Calculated properties

- BiAlCl6 (P21/c): HSE theoretical smallest direct gap 5.04 eV
- BeClI (I2_12_12_1, no. 24): HSE theoretical smallest direct gap 5.48 eV
- GaInN2 (P3m1, no. 156): HSE theoretical smallest direct gap 1.45 eV, ρ_calc 6.59 g/cm^3, energy relative to the most stable decomposition products 119 meV per atom; vs expt.: In0.5Ga0.5N (alloy, wurtzite, P63mc): band gap 1.75 eV (film, 295 K, optical absorption)
- lead tellurite (PbTeO3) (R3m, no. 160): HSE theoretical smallest direct gap 4.51 eV, ρ_calc 5.33 g/cm^3; vs expt.: PbTeO3 (monoclinic): density 7.282 g/cm³ (X-ray density)
- CdF6Hf (Fm-3m, no. 225): HSE theoretical smallest direct gap 8.34 eV, ρ_calc 4.42 g/cm^3
- C3Co2N6 (R-3c, no. 167): HSE theoretical smallest direct gap 2.61 eV
- CsFO3W (Cm, no. 8): HSE theoretical smallest direct gap 4.32 eV
- NaTlO (R-3m): HSE theoretical smallest direct gap 2.37 eV
- Al4As2O9 (P-3c1, no. 165): HSE theoretical smallest direct gap 6.17 eV
- bismuth telluride iodide (BiTeI) (C2/m, no. 12): r2SCAN+D4 theoretical smallest direct gap 1.46 eV; vs expt.: BiTeI (P-3m1): band gap 0.38 eV
- calcite-type ferric borate: r2SCAN+U theoretical smallest direct gap 2.63 eV
- AgAlSe4Sn (I-4, no. 82): HSE theoretical smallest direct gap 2.09 eV, theoretical band gap in the presence of spin-orbit coupling 1.97 eV; vs expt.: AgAlSe4Sn (tetragonal): band gap 1.85 eV
- CsKCl2F2 (I4mm): HSE theoretical smallest direct gap 4.59 eV
- CeKNbO6Sr (F-43m, no. 216): HSE theoretical smallest direct gap 4.15 eV
- AsB2NaO6 (R-3, no. 148): HSE theoretical smallest direct gap 6.03 eV
- LiBaP (P-6m2): HSE theoretical smallest direct gap 1.36 eV